First-principles data

beta-FeB (Pnma), spins alternating (010) planes / AM05 / cell volume per atom: 7.7 A^3/atom; vs experiment: FeB (Pnma): volume 8.23 Å³/atom (300 K, diffraction)
silicon carbide (Cm) / PBE / cell volume per atom: 10.7 A^3/atom; vs experiment: SiC (R3m): volume 10.36 Å³/atom (diffraction)
HfO8Si3 (C222) / r²SCAN+D3(BJ)-ATM (remark: doubtful: it includes the strain energy of another functional's geometry) / formation energy: -2.93 eV/atom
HgSeSnTe (Pmm2), -3% uniaxial deformation along [001] / r²SCAN / cell volume per atom: 28.7 A^3/atom
COTl2 (P3m1), at the lattice parameters of In2CO / optB86b-vdW / computed band gap: 0.00 eV
PbSi2CGe2 (P3m1), on the lattice of HfSi2CGe2 / PBEsol / average nearest-neighbor distance: 2.165 angstrom / mean distance d_avg of the 10 nearest atoms from the Pb site: 3.063 angstrom
InPb2VO6 (indium lead vanadium oxide) (Amm2) / PET-MAD-S 1.6 (machine-learned potential) / incompressibility: 76 GPa
C2HgSe2 (Pc) / PBEsol+D3(BJ) (remark: doubtful) / electron effective mass m*: 0.70 m_0
AlInN4ScY (Cm), -1.2% uniaxial deformation along [001] / r²SCAN / direction-averaged hole mass mh (harmonic mean): 0.671 m_0 / E_strain: 0.797 meV per atom / σ_uniaxial (tensile > 0): -1.579 GPa
TiNbCrN3 (titanium niobium chromium nitride) (Imm2) / PET-OMat-S (machine-learned potential) / formation energy: -1.03 eV/atom
PrNi2Si2 (praseodymium nickel silicide) (I4/mmm) / PBE (remark: doubtful) / a: 4.056 angstrom; vs experiment: a = 4.043, c = 9.619 Å (diffraction)
Ge6Si5Sn (P3m1) / PBEsol / cell volume per atom: 22.4 A^3/atom
CrCs2F4O (Cmcm) / PBE+U / total magnetic moment per atom: 0.25 μB/atom
molybdenum(IV) sulfide, 2D sheet / SCAN / ionization potential: 6.18 eV
GaAl2P3 (I-4m2) / LDA / incompressibility: 89 GPa
ordered SnS0.6Se1.4 (Cm) / PBE+D3(BJ) (remark: doubtful) / direction-averaged hole mass mh (harmonic mean): 0.744 m_0